Calculated properties

RbLiCl2 [P4/nmm], +2.4% uniaxial strain along [001], other dimensions held by DFT (PBEsol) (remark: without LO-TO splitting) -> highest-frequency Γ mode without LO–TO splitting 382 cm^-1
Sr6AsN [C2/m], -2% uniaxial strain along [100] by DFT (PBEsol) (remark: without LO-TO splitting) -> highest-frequency Γ mode without LO–TO splitting 279 cm^-1
Al2CTe [I-42d] by r2SCAN meta-GGA (remark: without LO-TO splitting) -> highest-frequency Γ mode without LO–TO splitting 717 cm^-1
Heusler ScCu₂In, biaxially strained by +2% in the (001) plane, cell otherwise fixed by DFT (PBEsol) (remark: without LO-TO splitting) -> highest-frequency Γ mode without LO–TO splitting 224 cm^-1
trigonal Al₃PSb₂ [P3m1, trigonal] by DFT (PBEsol) (remark: without LO-TO splitting) -> highest-frequency Γ mode without LO–TO splitting 413 cm^-1
tetragonal GeNb₂GaSb₂ [P4̄m2, tetragonal] by DFT (PBEsol) (remark: without LO-TO splitting) -> highest-frequency Γ mode without LO–TO splitting 245 cm^-1
BaAg3Ge [I4mm], on the lattice of BaAg3Pb by DFT (PBEsol) (remark: without LO-TO splitting) -> highest-frequency Γ mode without LO–TO splitting 144 cm^-1
Ca2RhPdGa [Imm2] by MACE-MPA-0 (machine-learned potential) (remark: without LO-TO splitting) -> highest-frequency Γ mode without LO–TO splitting 207 cm^-1
Ta2Ti3Ni [R-3m] by MACE-MPA-0 (machine-learned potential) (remark: without LO-TO splitting) -> highest-frequency Γ mode without LO–TO splitting 223 cm^-1
Heusler ScCo₂Sn, pressurized to 15 GPa by DFT (PBEsol) (remark: without LO-TO splitting) -> highest-frequency Γ mode without LO–TO splitting 301 cm^-1
tetragonal CuTl₃P₂Te₂ [P4̄m2, tetragonal], in the CuIn₃P₂Te₂ lattice by r2SCAN meta-GGA (remark: without LO-TO splitting) -> highest-frequency Γ mode without LO–TO splitting 294 cm^-1
Hf2CuPd [Fm-3m] by DFT (PBEsol) (remark: without LO-TO splitting) -> highest-frequency Γ mode without LO–TO splitting 141 cm^-1
monoclinic CaIn₄Bi₂ [C2/m, monoclinic] by HSE06 hybrid DFT (remark: without LO-TO splitting) -> highest-frequency Γ mode without LO–TO splitting 151 cm^-1
monoclinic LuScAu₂O₆ [P2/m, monoclinic] by DFT (PBEsol) (remark: without LO-TO splitting) -> highest-frequency Γ mode without LO–TO splitting 762 cm^-1
tetragonal Sc₃Pd₂Ni [P4/mmm, tetragonal] by SG4 (remark: without LO-TO splitting) -> highest-frequency Γ mode without LO–TO splitting 249 cm^-1
hexagonal Mg₂Si [P6̄2m, hexagonal] by DFT (PBEsol) (remark: without LO-TO splitting) -> highest-frequency Γ mode without LO–TO splitting 328 cm^-1 [lab value: Mg2Si (Fm-3m): highest zone-centre phonon 267 cm⁻¹ (at 300 K)]